DFT results

With HSE06, we obtain for Au substituting for Ni in NiO [Fm-3m] (6.25% Au) (remark: not the ground state) a computed largest energy gap near the Fermi level of 1.113 eV, a computed electronic gap between occupied and empty levels of 0.000 eV, a net spin magnetic moment per cell of 29 Bohr magnetons and a maximum atom-resolved spin moment of 1.748 Bohr magnetons. Experimentally, undoped NiO (rocksalt (cubic), Fm-3m) has a band gap of 4.3 eV. With HSE06, we obtain for the point defect V_Ga^0 (next to 1 In and 3 Te) in a sheet of In2GaTeSe2 (36-atom cell) (remark: doubtful) an electron affinity χ of 5.5 eV. Calculations on a neutral Rh vacancy in a sheet of Nb2RhS6 (45-atom cell) with r2SCAN yield a work function of 6.2 eV. With PBEsol, we obtain for a (110) slab of Nb4WMo5 [P4/mmm] (9.0 Å film) a computed band gap of 0.0 eV. Calculations on a free-standing 2D crystal of ZrSn2S6 [P-31m] (2 layers) with GW (G0W0@PBE) yield a computed Eg^dir of 2.186 eV. With SevenNet-0 (machine-learned potential), we obtain for LiFe2P2 [Fmmm] a mean atomic volume of 13 Å^3/atom. Calculations on Pt2AuZn3 [P4/mmm] with BEEF-vdW (remark: doubtful: it includes the strain energy of another functional's geometry) yield an E_form of -0.4 eV atom⁻¹. With r2SCAN, we obtain for a (001) film of ScZnIn2 (about 7 Å thick ({0001} on the underlying hexagonal axes), with Hg for the outermost In) (remark: doubtful) a work function of 4.0 eV.